WC run on Sr2Pt3Sn (R-3m), on the lattice of Sr2Rh3Sn finished: DOS within ~0.2 eV of EF = 0.483 states/eV per atom
MACE-MPA-0+D3(BJ) (machine-learned potential) run on BaPbSO6 (P312) (remark: without LO-TO splitting) finished: ω_max(Γ) = 653 cm⁻¹
r2SCAN run on yttrium indium bismuth oxide (Y6InBiO2) (Fm-3m), +1% [110] uniaxial strain, lateral dimensions fixed finished: calculated E_gap = 0.00 eV
PBEsol run on CaGaAlS4 (Cmcm) (remark: doubtful) finished: harmonic mean of the directional hole effective masses = 1.318 m₀
r2SCAN run on copper gallium bismuth selenide (CuGa3Bi2Se2) (P-4m2) finished: heat of formation = -0.22 eV/atom
HSE06 run on Zn2Ge2P3Sb (C2), [010] axis strained uniaxially by -2.4% (remark: without LO-TO splitting) finished: ω_max(Γ) = 384 cm⁻¹
r2SCAN run on Cs3Au2I (Immm), -1% uniaxial strain along [001] (remark: without LO-TO splitting) finished: ω_max(Γ) = 84 cm⁻¹
r2SCAN run on SrPdF6 (Fm-3m), +3% biaxial strain in the (001) plane, other dimensions held (remark: without LO-TO splitting) finished: ω_max(Γ) = 597 cm⁻¹
HSE06 run on Ga6N2P2SbAs (P1) finished: DOS within ~0.4 eV of EF = 0.026 states/eV per atom
CAM-B3LYP run on gallium nitride (GaN) (R3m), at p = 5 GPa finished: calculated E_gap = 6.35 eV [experiment: GaN (wurtzite, P63mc) at ambient pressure: band gap 3.4 eV (optical)]
LDA run on magnesium zinc potassium fluoride (MgZnK2F6) (Fm-3m) (remark: doubtful) finished: harmonic mean of the directional hole effective masses = 3.523 m₀
HSE06 run on InGaSe2 (P-1) finished: calculated E_gap = 1.07 eV
r²SCAN+D3(BJ) run on Sn3S2Se4 (P-3m1), +1.5% biaxial strain in the (0001) plane finished: lowest optical-branch frequency at the BZ center (negative for an imaginary mode) = 19.79 cm⁻¹
vdW-DF3-opt2 run on LaMo2Si2C (P4/mmm), [110] axis strained uniaxially by +1.6% finished: DOS within ~0.2 eV of EF = 0.480 states/eV per atom, E_strained − E_unstrained = 3.065 meV/atom, σ (uniaxial, tension positive) = 3.789 GPa
r2SCAN run on intermetallic Y2Co4AlGa3 (Amm2), keeping the Y2Rh4AlGa3 lattice (remark: without LO-TO splitting) finished: ω_max(Γ) = 333 cm⁻¹
SCAN run on Hf2Nb2Al3 (P6/mmm), on the lattice of Hf2Zr2Al3 finished: DOS within ~0.2 eV of EF = 0.728 states/eV per atom
optPBE-vdW run on MgWO4 (Cmcm) finished: incompressibility = 62 GPa [experiment: MgWO4 (wolframite, P2/c): bulk modulus 160 GPa (powder, high-pressure x-ray diffraction)]
r²SCAN+D3(BJ) run on InBiSb2Se2Te4 (Pm) finished: lowest optical-branch frequency at the BZ center (negative for an imaginary mode) = 35.85 cm⁻¹
PBEsol run on NbCrCo (Imma) finished: volume per atom = 12.8 Å³/atom
PBEsol run on BiInS3 (P21/m) (remark: without LO-TO splitting) finished: ω_max(Γ) = 297 cm⁻¹
PBEsol run on lithium magnesium chloride (Li2MgCl4) (Cmmm) finished: elastic-constant Debye temperature TD = 336.4 K
PBEsol run on intermetallic ZnYSn2 (P4/mmm) finished: stiffness matrix element C13 = 50.95 GPa, stiffness matrix element C33 = 106.7 GPa, stiffness matrix element C44 = 28.59 GPa, direction-averaged Drude plasma frequency = 6.994 eV, free-carrier plasma energy in the ab plane = 7.212 eV, Drude plasma energy ħω_p along the c axis = 6.538 eV
PBEsol run on intermetallic ScZrCu2Ga2 (P-6m2) finished: heat of formation = -0.51 eV/atom
HSE06 run on PtAu3 (Pmm2) finished: calculated E_gap = 0.00 eV